Task: estimate the DFT-HSE06 result for H-LaBO3 (space group P21/m) (-1% uniaxial strain along [001]).
Answer: calculated band-gap energy 6.23 eV

Task: estimate the DFT-PBE result for 4H-zinc sulfide.
Answer: frequency of the lowest Γ-point optical mode (negative values denote imaginary frequencies) 54.08 1/cm, mean clamped-ion dielectric constant 5.886, zero-frequency electronic refractive index (directional average) 2.426 and birefringence n∥ − n⊥ relative to the optic axis 0.010
In the lab, ZnS (phase not stated) shows a refractive index of 2.35 (visible to near-IR). In the lab, ZnS (wurtzite, P63mc) shows a size of the birefringence of 0.004 (single crystal, at 1400 nm). In the lab, ZnS (zincblende, F-43m) shows an electronic permittivity of 5.105 (polycrystal, CVD multispectral grade, high-frequency limit).

Q: What does DFT-PBE give for Mn5NiP4 (space group Cmc21)?
A: The cell length a is 3.318 Å, the lattice constant b is 12.47 Å and the c-axis length is 11.40 Å.

Task: estimate the GW (G₀W₀@PBE) result for InAlPSb (space group Pmm2) (uniaxially strained by -1.2% along [001]).
Answer: calculated lowest direct bandgap 0.713 eV

Q: What does DFT-PBE give for CaCu2O2 (space group I41/amd) (uniaxially strained by -1.6% along [110]) (remark: doubtful)?
A: The uniaxial stress σ (positive in tension) is -0.972 GPa.

Task: estimate the Tersoff (force field) result for wurtzite ZnO (space group P63mc) (-2.4% biaxial strain in the (0001) plane, other dimensions held).
Answer: strain energy per atom 14.63 meV atom⁻¹ and ⟨σ∥⟩ (tension positive) -8.699 GPa

Task: estimate the PET-OMat-S (machine-learned potential) result for W2MoCrN4 (space group Cm) (biaxial ε∥ = -0.75%, (100) plane).
Answer: mean atomic volume 9.6 Å3/atom

Q: What does DFT-PBE give for Al3P2As (space group P3m1)?
A: The frequency of the lowest Γ-point optical mode (negative values denote imaginary frequencies) is 80.31 1/cm.

Task: estimate the DFT-PBE result for KCu2NbSe4 (space group Ama2) (P = 1 GPa).
Answer: mean atomic volume 25.6 Å3/atom
As measured, KCu2NbSe4 (Ama2) at ambient pressure has a volume of 25.42 Å³/atom (diffraction).

Q: What does DFT-r2SCAN give for Pb3ZrNb2O9 (space group P4/mmm) (+1% biaxial strain in the (001) plane)?
A: The calculated band-gap energy is 0.00 eV.

Q: What does MACE-MPA-0 (machine-learned potential) give for magnesium silicide (space group Fm-3m)?
A: The frequency of the lowest Γ-point optical mode (negative values denote imaginary frequencies) is 215.2 1/cm.

Task: estimate the PET-OMat-S (machine-learned potential) result for CrFe3Si4 (space group R3).
Answer: E_f -0.44 eV per atom

Task: estimate the SCAN result for TaWNbAsP2 (space group Cm).
Answer: electronic DOS in a window of about ±0.4 eV centered on the Fermi energy 0.297 states/eV per atom

Task: estimate the DFT (LDA) result for ferroelectric orthorhombic zirconia (biaxial ε∥ = +0.5%, (001) plane).
Answer: directional harmonic mean hole mass ⟨1/mh*⟩⁻¹ 1.905 m₀

Task: estimate the DFT-PBEsol result for ZrSi3O8 (space group Fmm2) (+3% biaxial (100) strain at constant perpendicular cell length) (remark: doubtful).
Answer: directional harmonic mean hole mass ⟨1/mh*⟩⁻¹ 1.909 m₀

Q: What does DFT-PBEsol give for molybdenum (space group Im-3m)?
A: The cell length a is 3.129 Å, the density is 10.40 g cm⁻³ and the average nearest-neighbor distance ⟨dNN⟩ is 2.710 Å.
Experimentally, it has a = 3.14 Å and a density of 10.2 g/cm³ (bcc, 298 K).

Q: What does PBE+U give for RbCrTi3O8 (space group Cm)?
A: The E_f is -3.13 eV per atom.

Task: estimate the MACE-MPA-0 (machine-learned potential) result for B2 CoFe (space group Pm-3m).
Answer: compression modulus 212 GPa
In experiments on it, the bulk modulus is 188 GPa (300 K).

Q: What does PBE+D3(BJ) give for WSSe (space group Pm) (-3.6% biaxial strain in the (001) plane, other dimensions held) (remark: without LO-TO splitting)?
A: The highest Γ-point phonon frequency is 435 1/cm.
In the lab, WSSe (P3m1) shows a highest zone-centre phonon of 422 cm⁻¹ (film, 1 layer, 10 K, Raman).

Task: estimate the DFT (LDA) result for tungsten disulfide (space group Pa-3) (P = 1 GPa).
Answer: electronic DOS in a window of about ±0.4 eV centered on the Fermi energy 1.020 states/eV per atom

Task: estimate the PBE0@PBE result for 3C-silicon carbide (P = 2.5 GPa).
Answer: calculated band-gap energy 2.89 eV
When SiC (3C, F-43m) at ambient pressure is measured, the band gap is 2.4 eV (300 K).

Task: estimate the DFT-PBEsol result for YbMg2 (space group P63/mmc) (remark: doubtful: the k-mesh, or the interpolation on it, may be too coarse).
Answer: cell length a 6.204 Å and c-axis length 9.807 Å
In experiments on it, a = 6.223, c = 10.085 Å (MgZn2 type).

Q: What does vdW-DF-cx give for FeCoMnNi (space group Pmmm) (cell parameters taken from FeCoPtNi)?
A: The magnetic moment is 1.85 μB/atom.
In experiments on unstrained FeCoMnNi (fcc, Fm-3m), the saturation moment per atom is 0.19 μB (as-cast, not at 0 K).

Task: estimate the PBE+D3(BJ) result for MoReS3Se (space group P3m1).
Answer: E_f -0.60 eV per atom

Q: What does HSE06@PBE give for yttrium tantalate (space group P21)?
A: The calculated band-gap energy is 5.02 eV.
Experimentally, YTaO4 (phase not stated) has an optical gap of 5.1 eV (absorbance spectrum).

Q: What does PBE+U give for Ca2GdCo6Zn9 (space group P6/mmm)?
A: The cell length a is 8.963 Å and the c-axis length is 4.089 Å.

Q: What does SevenNet-l3i5 (machine-learned potential) give for CaAgCoAs2 (space group I-4m2) (biaxial ε∥ = -0.5%, (001) plane)?
A: The strain energy per atom is 0.226 meV atom⁻¹ and the ⟨σ∥⟩ (tension positive) is -0.385 GPa.

Q: What does MACE-MPA-0 (machine-learned potential) give for HfMoSe2Te2 (space group P2/m) (remark: without LO-TO splitting)?
A: The highest Γ-point phonon frequency is 205 1/cm.

Task: estimate the DFT-PBE result for CdInAlO4 (space group Imma) (remark: doubtful).
Answer: directional harmonic mean hole mass ⟨1/mh*⟩⁻¹ 1.411 m₀

Task: estimate the DFT-PBE result for B6P5N (space group P31m).
Answer: mean atomic volume 10.7 Å3/atom

Task: estimate the DFT-PBE result for HfNiSi2 (space group Pmm2) (at 10 GPa).
Answer: electronic DOS in a window of about ±0.4 eV centered on the Fermi energy 0.391 states/eV per atom

Q: What does WC give for matlockite-type BaFBr (space group P4/nmm)?
A: The calculated band-gap energy is 4.73 eV.
When it is measured, the band gap is 8.3 eV (excitation spectrum threshold).